DFT results

We ran DFT (LDA) on Ga2AlAs3 (I-4m2) and found that its θD^el is 351.2 K.
We ran DFT-PBE on ScLuAl2O6 (P-3m1) and found that its θD^el is 619.2 K.
We ran DFT-PBEsol on hexagonal Hf2YZr (P-6m2, no. 187) and found that its θD^el is 259.9 K.
We ran DFT-PBE on tetragonal SiTa (I4_1md, no. 109) and found that its θD^el is 274.4 K.
We ran DFT-PBEsol on LuAl3O6 (R3) and found that its θD^el is 655.8 K.
We ran DFT-PBEsol on bct tin (I4/mmm, no. 139) and found that its θD^el is 149.6 K. Measurements on Sn (I41/amd) find a Debye temperature of 199 K (calorimetric, limit T to 0 K).
We ran DFT-r2SCAN on rhombohedral AlN4Sc2Y (R-3m, no. 166) and found that its θD^el is 774.6 K.
When SnSi7 (I-42m) is calculated with DFT-r2SCAN, the θD^el is 529.9 K.
When rhombohedral AsB5P3Sb (R3m, no. 160) is calculated with PET-OMAD-S (machine-learned potential), the θD^el is 684.0 K.
When rhombohedral ordered LiTa0.5Nb0.5O3 (R-3, no. 148) is calculated with DFT-PBEsol, the θD^el is 610.1 K.
We ran DFT-PBE on NiAs-type platinum monobismuthide and found that its θD^el is 169.2 K. In experiments on PtBi (P63/mmc), the Debye temperature is 157.6 K (single crystal, calorimetric, T^3 term of the low-temperature heat capacity in 0.1 T).
When orthorhombic barium orthosilicate is calculated with DFT-PBEsol, the θD^el is 327.6 K.
When tetragonal CGeSn2 (P-4m2, no. 115) is calculated with optB88-vdW, the θD^el is 296.9 K.
When trigonal PtSeTe (P3m1, no. 156) is calculated with r²SCAN+rVV10, the θD^el is 218.4 K.
When monoclinic AlB5P6 (Cm, no. 8) is calculated with SevenNet-l3i5 (machine-learned potential), the θD^el is 769.6 K.
We ran DFT-PBEsol on ThHf2O6 (P-31m) and found that its θD^el is 387.9 K.
When trigonal Au3CsO2 (P-3m1, no. 164) is calculated with DFT-PBEsol, the θD^el is 79.71 K.
We ran r²SCAN+rVV10 on tetragonal ordered Ga0.5Al0.5P (P-4m2, no. 115) and found that its θD^el is 494.6 K.
We ran SevenNet-l3i5 (machine-learned potential) on monoclinic ordered In0.8Al0.2Sb0.2As0.8 (Cm, no. 8) and found that its θD^el is 219.7 K.
When hexagonal niobium monocarbide (P-6m2, no. 187) is calculated with DFT-PBEsol, the θD^el is 550.8 K. Experimentally, NbC (Fm-3m) has a Debye temperature of 761 K (calorimetric, per gram-atom of alloy, low-temperature heat capacity).
When tetragonal AlIn2Sb3 (I-4m2, no. 119) is calculated with DFT-PBEsol, the θD^el is 220.2 K.
We ran DFT-PBEsol on monoclinic ordered Ge0.125Si0.875 (Pm, no. 6) (in the PbSi7 lattice) and found that its θD^el is 549.9 K.
When Ga7BN8 (Pm) is calculated with PET-OMAD-S (machine-learned potential), the θD^el is 656.9 K.
We ran DFT-PBEsol on trigonal ordered Ga0.5In0.5AlO3 (P-3m1, no. 164) and found that its θD^el is 639.9 K.